{"compound": "La₃YAu₄Ge₄", "space_group": "C2/m, monoclinic", "method": "BEEF-vdW", "average volume per atom [Å3/atom]": 23.9}
{"compound": "ordered Ga₀.₆₂₅Al₀.₃₇₅Bi", "space_group": "R3m, rhombohedral", "system": "lattice parameters set to Ga₅Al₃Sb₈ values", "method": "DFT (r2SCAN)", "average nearest-neighbor distance ⟨d_NN⟩ [Å]": 2.664, "avg. NN distance at the Bi site (4 neighbors) [Å]": 2.665}
{"compound": "tetragonal strontium titanate", "space_group": "I4/mcm, tetragonal", "system": "+0.75% biaxial strain parallel to (110)", "experiment": "unstrained SrTiO3 (I4/mcm): band gap = 3.2 eV (single crystal, 4.2 K, spectroscopic ellipsometry)", "method": "hybrid DFT (HSE06)", "computed min. direct gap [eV]": 3.320, "E_strain [meV/atom]": 1.329, "mean in-plane stress (negative in compression) [GPa]": 2.849}
{"compound": "C₁₂H₁₄Ru", "space_group": "P2₁2₁2₁, orthorhombic", "method": "rev-vdW-DF2", "computed min. direct gap [eV]": 3.036}
{"compound": "TiV2MoO6", "space_group": "R3", "method": "DFT-PBEsol", "a-axis length [Å]": 4.815, "c lattice constant [Å]": 14.78, "theoretical density [g cm⁻³]": 5.734, "average nearest-neighbor distance ⟨d_NN⟩ [Å]": 1.962}
{"compound": "Nb₅MoSn₂", "space_group": "P-4m2, tetragonal", "method": "PET-OMat-S (machine-learned potential)", "average volume per atom [Å3/atom]": 18.5}
{"compound": "Al₄GeSb₂Se", "space_group": "I-42m, tetragonal", "method": "DFT-PBEsol", "remark": "without LO-TO splitting", "highest-frequency Γ mode without LO–TO splitting [1/cm]": 351}
{"compound": "AuGaSeTe", "space_group": "P-6m2, hexagonal", "method": "BEEF-vdW", "average volume per atom [Å3/atom]": 31.7}
{"compound": "ZrSnSi₂O₈", "space_group": "I-4, tetragonal", "system": "-1.5% biaxial strain parallel to (001)", "method": "DFT (r2SCAN)", "(001) out-of-plane strain [%]": 1.673}
{"compound": "ordered Mg₀.₆Hg₀.₄Se", "space_group": "I-4m2, tetragonal", "system": "+0.75% biaxial strain parallel to (001)", "method": "DFT (r2SCAN)", "average volume per atom [Å3/atom]": 27.6}
{"compound": "Mg₂In₆N", "space_group": "Fm-3m, cubic", "method": "DFT-PBEsol", "average volume per atom [Å3/atom]": 22.9}
{"compound": "TiMoN₂", "space_group": "R-3m, rhombohedral", "method": "optPBE-vdW", "ΔE_f [eV atom⁻¹]": -1.07}
{"compound": "V₂Co", "space_group": "I4/mcm, tetragonal", "method": "DFT (r2SCAN)", "average DOS within approximately ±0.2 eV of the Fermi level [states/eV per atom]": 1.074}
{"compound": "Pb₂SnS₃", "space_group": "Immm, orthorhombic", "system": "starting from the Immm structure", "method": "DFT (LDA)", "Hill shear modulus [GPa]": 37.42, "VRH-averaged elastic modulus E [GPa]": 94.20, "Poisson's ratio ν_H in the Hill approximation": 0.259, "longitudinal acoustic velocity (polycrystalline average) [km/s]": 3.980, "aggregate shear-wave velocity V_S [km/s]": 2.271, "Debye temperature (elastic) [K]": 260.5}
{"compound": "VPtGe", "space_group": "P21/m", "method": "SevenNet-l3i5 (machine-learned potential)", "remark": "doubtful: it relaxed to a cell whose proportions differ from the given one's by over 8%", "Hill shear modulus [GPa]": 34.59, "VRH-averaged elastic modulus E [GPa]": 97.20, "Poisson's ratio ν_H in the Hill approximation": 0.405, "longitudinal acoustic velocity (polycrystalline average) [km/s]": 4.223, "aggregate shear-wave velocity V_S [km/s]": 1.686, "Debye temperature (elastic) [K]": 233.2}
{"compound": "C₄H₂₀B₄Cl₂N₂O₆", "space_group": "P-1, triclinic", "method": "HSE06+D3", "b-axis lattice constant [Å]": 8.553, "theoretical density [g cm⁻³]": 1.419, "average nearest-neighbor distance ⟨d_NN⟩ [Å]": 1.152, "longest center-to-vertex distance in the Cl coordination polyhedron [Å]": 2.176}
{"compound": "Mn₃O", "space_group": "P6₃22, hexagonal", "system": "lattice parameters set to Mn₃N values", "method": "DFT-PBEsol", "computed band gap E_g [eV]": 0.00}
{"compound": "Sr₂Pt₄AgSb₃", "space_group": "P-4m2, tetragonal", "system": "uniaxial [001] strain of -1.5%", "method": "WC", "remark": "doubtful", "average DOS within approximately ±0.2 eV of the Fermi level [states/eV per atom]": 0.373}
{"compound": "MgAg2Sn", "space_group": "P4/mmm", "method": "LAK", "average DOS within approximately ±0.2 eV of the Fermi level [states/eV per atom]": 0.313}
{"compound": "ZrTi₂NbN₄", "space_group": "R3m, rhombohedral", "method": "SevenNet-0 (machine-learned potential)", "Hill shear modulus [GPa]": 95.35, "VRH-averaged elastic modulus E [GPa]": 255.7, "elastic modulus C11 [GPa]": 390.6, "elastic modulus C12 [GPa]": 190.6, "elastic modulus C13 [GPa]": 231.0, "elastic modulus C33 [GPa]": 328.8}
{"compound": "HfMnIr₂", "space_group": "Fm-3m, cubic", "method": "DFT-PBEsol", "magnetization M [Bohr magnetons per atom]": 1.22}
{"compound": "lead zirconate", "space_group": "Amm2, orthorhombic", "system": "strained +4.5% in shear between [100] and [010]", "method": "hybrid DFT (HSE06)", "m_e* [m₀]": 0.35}
{"compound": "Mg3LaZr2", "space_group": "P4/mmm", "method": "DFT (r2SCAN)", "average DOS within approximately ±0.2 eV of the Fermi level [states/eV per atom]": 1.040}
{"compound": "MnPb₄", "space_group": "Fmmm, orthorhombic", "system": "+1% biaxial strain parallel to (001)", "method": "DFT (r2SCAN)", "remark": "not the ground state", "a-axis length [Å]": 6.777, "b-axis lattice constant [Å]": 6.795, "c lattice constant [Å]": 13.12, "theoretical density [g cm⁻³]": 9.718, "average nearest-neighbor distance ⟨d_NN⟩ [Å]": 2.942, "minimum first-shell coordination distance d_min of Pb [Å]": 2.942}
{"compound": "ZnAl2SnN4", "space_group": "Pm", "system": "+2% biaxial strain in the (001) plane, other dimensions held", "method": "DFT (r2SCAN)", "E_strain [meV/atom]": 12.12, "mean in-plane stress (negative in compression) [GPa]": 8.071}
{"compound": "HfAuGa", "space_group": "P-62m, hexagonal", "method": "DFT-PBEsol", "min. optical phonon freq. at Γ (imag. as negative) [1/cm]": 38.71}
{"compound": "ScInAl₂O₆", "space_group": "Cm, monoclinic", "system": "lattice parameters set to InGaAl₂O₆ values", "method": "DFT (r2SCAN)", "computed band gap E_g [eV]": 3.65}
{"compound": "Pb₃ZnSnS₅", "space_group": "R3m, rhombohedral", "method": "DFT-PBEsol", "ΔE_f [eV atom⁻¹]": -0.49}
{"compound": "Rb2KNaCu2P2", "space_group": "Pm", "method": "DFT-PBEsol", "average volume per atom [Å3/atom]": 25.9}
{"compound": "Sr₂CdH₆", "space_group": "I4/mmm, tetragonal", "system": "lattice parameters set to Ba₂CdH₆ values", "method": "DFT (r2SCAN)", "computed min. direct gap [eV]": 3.023}
{"compound": "W₃CrO₁₂", "space_group": "I4mm, tetragonal", "method": "DFT (r2SCAN)", "remark": "doubtful", "imaginary refractive index (589 nm)": 0.898}
{"compound": "LaPt₅", "space_group": "R3m, rhombohedral", "method": "DFT-PBEsol", "average DOS within approximately ±0.4 eV of the Fermi level [states/eV per atom]": 0.962}